| formula | symmetry | case | method | thermodynamic driving force for aqueous decomposition at pH 7 and a potential of 0 V [eV/atom] | proportion of atoms other than O and H forming aqueous or gaseous species at 0 V and pH 7 [%] | volume ratio of oxygen-containing solid products to the parent phase at pH 7 and 0 V |
|---|---|---|---|---|---|---|
| K2Pd3Se4 | Fmmm, no. 69 | pH: 7, window: potential | a Pourbaix diagram (r2SCAN, with tabulated energies of ions and oxides) | 0.13 | 33 | 0.0 |
| U9C3P2S4 | P-3m1, no. 164 | pH: 7 | a Pourbaix diagram (r2SCAN, with tabulated energies of ions and oxides) | 2.25 | 50 | 1.0 |
| Mg11Bi8 | P-3m1, no. 164 | pH: 7 | a Pourbaix diagram (r2SCAN+rVV10, with tabulated energies of ions and oxides) | 2.21 | 58 | 0.0 |